Calculations on orthorhombic hafnium zirconium nickel silicide HfZrNi4Si4 (Cmme) (periodic 2/2 multilayer) with DFT (PBEsol) yield an average volume per atom of 13.3 Å3/atom.
Calculations on In2BrCl (P4/mmm) (1 + 1 superlattice) with DFT-LDA yield an electron effective mass m* of 0.22 m0.
With DFT (PBEsol), we obtain for trigonal calcium magnesium hydride Ca2MgH6 (P-3m1) an elastic Debye temperature θD of 711.8 K.
As measured, TiAu2 (I4/mmm) has a volume of 16.74 Å³/atom (diffraction). Calculations on hexagonal intermetallic TiAu2 (P6/mmm) with r2SCAN meta-GGA yield an average volume per atom of 17.0 Å3/atom.
In the lab, Nd2O3 (P-3m1) shows a density of 7.24 g/cm³ (hexagonal, 298 K) and a = 3.84, c = 6.01 Å (A-type (hexagonal La2O3 type)). Calculations on trigonal neodymium oxide Nd2O3 (P-3m1) with DFT (PBEsol) yield a mass per unit volume of 7.714 g/cm³, a mean nearest-neighbor separation of 2.339 Å, an a-axis lattice constant of 3.771 Å, a lattice parameter c of 5.880 Å and an average distance from Nd to its 7 nearest neighbors of 2.429 Å.
With DFT-LDA, we obtain for a sheet of GaSe an ionization potential (IP) of 6.03 eV.
With MGGAC, we obtain for orthorhombic Mn2Pd4SiGe (Amm2) (periodic 1/1 multilayer) a mean density of states in a window of roughly ±0.4 eV centred on EF of 0.334 states/eV per atom, a degree of spin polarisation around EF of -12.10 % and a maximum spin magnetic moment on a single atom of 4.154 μB.
With PET-OMat-S (machine-learned potential), we obtain for orthorhombic CaCoAuSiGe (Imm2) (periodic 1/1 multilayer) a heat of formation of -0.40 eV atom⁻¹.
Calculations on tetragonal intermetallic HfTiInGa (P4mm) with PET-OMat-S (machine-learned potential) yield a heat of formation of -0.30 eV atom⁻¹.
Calculations on orthorhombic Fe2CuCo2NiCdGa (Pmm2) (periodic 1/1 multilayer) with PBEsol+DMFT yield a largest persistent d-electron local moment in the paramagnet of 2.447 μB and a largest unscreened (instantaneous) d-shell local moment of 2.652 μB.
Calculations on hexagonal cesium zinc phosphide CsZnP (P63/mmc) with PET-OMAD-S (machine-learned potential) yield a polycrystalline shear modulus in the Voigt-Reuss-Hill approximation of 25.62 GPa, a VRH Young's modulus of 62.47 GPa, an elastic constant C11 of 97.12 GPa, an elastic constant C12 of 25.50 GPa, an elastic constant C13 of 11.43 GPa and an elastic constant C33 of 57.68 GPa.
With r2SCAN meta-GGA, we obtain for tetragonal intermetallic TaNbAu8Ag2 (P4/mmm) (periodic 1/1 multilayer) a mean density of states in a window of roughly ±0.4 eV centred on EF of 0.447 states/eV per atom.
With HSE06 hybrid DFT, we obtain for Au2Ga (Pnma) a mean density of states in a window of roughly ±0.4 eV centred on EF of 0.206 states/eV per atom.
With rVV10, we obtain for Ni2In-type Zr2Al a mean density of states in a window of roughly ±0.4 eV centred on EF of 0.963 states/eV per atom.
With DFT (PBEsol), we obtain for tetragonal intermetallic FeCo2Ni2 (P4/n) (periodic 2/2 multilayer) a mass per unit volume of 9.180 g/cm³, a mean nearest-neighbor separation of 2.439 Å, an a-axis lattice constant of 5.497 Å, a lattice parameter c of 6.970 Å, an average distance from Ni to its 12 nearest neighbors of 2.462 Å and an average distance from Co to its 12 nearest neighbors of 2.457 Å.
Calculations on monoclinic Rb2Al2BiAsH2 (Pc) (periodic 2/2 multilayer) with r2SCAN+D4 yield a theoretical electronic band gap of 1.76 eV.
With r2SCAN meta-GGA, we obtain for tetragonal RbTlK2Cd2O4 (P4mm) (periodic 1/1 multilayer) a heat of formation of -1.07 eV atom⁻¹.
With PBEsol+DMFT, we obtain for monoclinic niobium arsenide NbAs2 (C2/m) a largest persistent d-electron local moment in the paramagnet of 0.004 μB, a largest unscreened (instantaneous) d-shell local moment of 1.710 μB and an effective mass enhancement of 1.059.
Calculations on Nb3Ti2Mo2 (R-3m) with HSE06 hybrid DFT yield a mean density of states in a window of roughly ±0.4 eV centred on EF of 0.856 states/eV per atom.
With BEEF-vdW, we obtain for orthorhombic intermetallic Au2Zn3Cu3 (Pmmm) (periodic 1/1 multilayer) a mean density of states in a window of roughly ±0.4 eV centred on EF of 0.297 states/eV per atom.
With DFT (PBEsol), we obtain for tetragonal ordered Ta0.25Nb0.75Ni (I4mm) a theoretical electronic band gap of 0.00 eV.
With optB86b-vdW, we obtain for tetragonal Zn4S2TeSe (I-4) (periodic 1/1 multilayer) an average volume per atom of 22.6 Å3/atom.
Calculations on trigonal CsRbBr2Cl4 (P-3m1) (periodic 3/3 multilayer) with HSE06 hybrid DFT yield a heat of formation of -1.11 eV atom⁻¹.
With r2SCAN meta-GGA, we obtain for K2Ga2O2TeS (Pmm2) (2 + 2 superlattice) a mass per unit volume of 3.689 g/cm³, a mean nearest-neighbor separation of 2.235 Å, an a-axis lattice constant of 3.349 Å, a b of 3.995 Å, a lattice parameter c of 27.55 Å and an average distance from Te to its 2 nearest neighbors of 2.647 Å.